Simulation summary

vdW-DF3-opt2 predicts that Cd1 Mg1 Se2 (Pmmn, orthorhombic) (on the lattice of PbMgSe2) (remark: doubtful: the gap is so narrow that the bands may be crossed or inverted) has a calculated lowest direct bandgap of 0.336 eV.
AM05 predicts that F6 Hg1 Pd1 (R-3, rhombohedral) has a calculated lowest direct bandgap of 1.560 eV.
PBEsol predicts that Ba2 O8 Si3 (P21, monoclinic) (+1.5% biaxial strain in the (001) plane) has a calculated lowest direct bandgap of 4.553 eV.
HSE06+D3 gives GaS (R-3m) a calculated lowest direct bandgap of 2.680 eV and an orientationally averaged effective hole mass (harmonic average) of 0.520 m_e. When GaS (3-layer polytype, R-3m) is measured, the band gap is 2.55 eV (film, room-temperature photoluminescence).
GLLB-SC gives Li3 O4 Ta1 (Pmn21, orthorhombic) (at 2.5 GPa) a calculated lowest direct bandgap of 6.754 eV. Measurements on Li3 O4 Ta1 (alloy, Fm-3m) at ambient pressure find a smallest direct gap of 4.95 eV (diffuse reflectance).
r2SCAN gives Ga5NPAs3 (Cm) (at 4 GPa) a calculated lowest direct bandgap of 0.390 eV.
B3LYP gives Hg5 Pb3 S7 Se1 (P3m1, trigonal) (remark: doubtful) a calculated lowest direct bandgap of 0.945 eV.
MVS predicts that Cd1 Pb2 S3 (I4/mmm, tetragonal) has a calculated lowest direct bandgap of 1.257 eV.
PBEsol predicts that monoclinic AlNbO4 (C2/m) (+4.5% shear strain between [100] and [010]) has a calculated lowest direct bandgap of 3.808 eV.
DD-RSH-CAM predicts that C4H20B4Cl2N2O6 (P-1, triclinic) (+2.4% uniaxial strain along [010]) has a calculated lowest direct bandgap of 8.340 eV.
HSE06 predicts that Al1 As5 In6 Sb2 (R3m, rhombohedral) (on the lattice of In6AlP5Sb2) has a calculated lowest direct bandgap of 0.209 eV.
HSE06+D3 gives Ga4 S1 Se3 (P63mc, hexagonal) a calculated lowest direct bandgap of 2.020 eV.